Calculated properties

| formula | symmetry | system | experiment | theory | remark | net magnetic moment μ [μ_B/atom] |
|---|---|---|---|---|---|---|
| Ni9Fe2Mn | Cmmm, orthorhombic | pressurized to 3 GPa | - | r2SCAN meta-GGA | - | 1.32 |
| Co | Fm-3m | - | saturation moment per atom 1.7 μB (close-packed cubic) | DFT-LDA | - | 1.63 |
| Pt6FeMn | P4/mmm, tetragonal | cell parameters taken from MnFeNi6 | - | DFT (PBE) | doubtful | 0.91 |
| AgFe2LiO6 | R32, rhombohedral | - | - | DFT (PBEsol) | - | 0.57 |
| VTi6SiC4 | P-6m2, hexagonal | biaxial ε∥ = +2%, (10-10) plane | - | SCAN | - | 0.11 |
| Bi2EuO4Br | P4/mmm, tetragonal | biaxial ε∥ = -1.2%, (001) plane | - | DFT (PBE) | - | 0.75 |
| MnNi3Cr8O16 | Pmm2 | - | - | r2SCAN meta-GGA | - | 0.11 |
| CrVO4-type PVO4 | Cmcm | -3.6% uniaxial strain along [100], other dimensions held | - | DFT (PBEsol) | not the ground state | 0.33 |
| FeRuBi2O6 | R3, rhombohedral | +2.4% biaxial strain parallel to (0001), zero out-of-plane strain | - | DFT (PBE) | not the ground state; doubtful | 0.37 |
| CrFeCoSi | F-43m | - | CrFeCoSi (alloy, Fm-3m): saturation moment per atom 0.705 μB (saturation magnetization) | r2SCAN meta-GGA | doubtful | 0.75 |
| Ru2CaSrO6 | P4/mmm, tetragonal | - | - | DFT (PBE) | - | 0.41 |
| CeAgCuGe2 | I-4m2 | - | - | DFT (PBEsol) | - | 0.15 |